Computed values

3R-WS2 [R3m, no. 160], 2D form, 4L by PBE+D3(BJ) → calculated bandgap energy 1.04 eV [measured: WS2 (R3m): optical gap 2.02 eV (film, 1 layer, photoluminescence band centre)]
HfTiCu2Ge2 [I4mm], (100) surface, 7.4 Å film by PET-OMat-S (machine-learned potential) → surface energy σ 1.86 J m⁻²